Ba₂KOPSrTe [Imm2, orthorhombic] / G₀W₀@r2SCAN / least direct gap by G0W0 from r2SCAN: 2.57 eV / excess of the least direct gap over the band gap by G0W0 from r2SCAN: 0.00 eV
wurtzite MgTe, start: r²SCAN / G₀W₀@r2SCAN / least direct gap by G0W0 from r2SCAN: 4.07 eV / excess of the least direct gap over the band gap by G0W0 from r2SCAN: 0.00 eV; vs observed: band gap 3.49 eV (β, wurtzite, direct)
InRbS₂ [C2/c, monoclinic] / G₀W₀@r2SCAN / least direct gap by G0W0 from r2SCAN: 3.95 eV / excess of the least direct gap over the band gap by G0W0 from r2SCAN: 0.00 eV
O₆TaTiY [P3, trigonal], start: r²SCAN / G₀W₀@r2SCAN / least direct gap by G0W0 from r2SCAN: 5.63 eV / excess of the least direct gap over the band gap by G0W0 from r2SCAN: 0.04 eV
Rb4Re2O9 [P1], start: r²SCAN / G₀W₀@r2SCAN / least direct gap by G0W0 from r2SCAN: 5.29 eV / excess of the least direct gap over the band gap by G0W0 from r2SCAN: 0.00 eV
In₃Li₃Pd₂Pt₂SnTi₄ [Cm, monoclinic], start: r²SCAN / G₀W₀@r2SCAN / least direct gap by G0W0 from r2SCAN: 0.88 eV / excess of the least direct gap over the band gap by G0W0 from r2SCAN: 0.06 eV
orthorhombic N₂SiZn [Pna2₁, orthorhombic] / G₀W₀@r2SCAN / least direct gap by G0W0 from r2SCAN: 5.55 eV / excess of the least direct gap over the band gap by G0W0 from r2SCAN: 0.32 eV
AlN [P6₃mc, hexagonal] / G₀W₀@r2SCAN / least direct gap by G0W0 from r2SCAN: 3.65 eV / excess of the least direct gap over the band gap by G0W0 from r2SCAN: 0.19 eV; vs observed: AlN (F-43m): smallest direct gap 5.93 eV (film, spectroscopic ellipsometry)
Nd3Al5O12 [Ia-3d], start: r²SCAN / G₀W₀@r2SCAN (remark: 4f levels left out) / least direct gap by G0W0 from r2SCAN: 6.59 eV / excess of the least direct gap over the band gap by G0W0 from r2SCAN: 0.00 eV
NbNdO₄ [P2/c, monoclinic], start: r²SCAN / G₀W₀@r2SCAN (remark: 4f levels left out) / least direct gap by G0W0 from r2SCAN: 5.84 eV / excess of the least direct gap over the band gap by G0W0 from r2SCAN: 0.39 eV
MgN₂Sn [Cmmm, orthorhombic], start: r²SCAN / G₀W₀@r2SCAN / least direct gap by G0W0 from r2SCAN: 2.27 eV / excess of the least direct gap over the band gap by G0W0 from r2SCAN: 0.00 eV; vs observed: MgN2Sn (alloy, Fm-3m): band gap 2.3 eV
AlTe [P6₃/mmc, hexagonal], start: r²SCAN / G₀W₀@r2SCAN / least direct gap by G0W0 from r2SCAN: 2.95 eV / excess of the least direct gap over the band gap by G0W0 from r2SCAN: 1.00 eV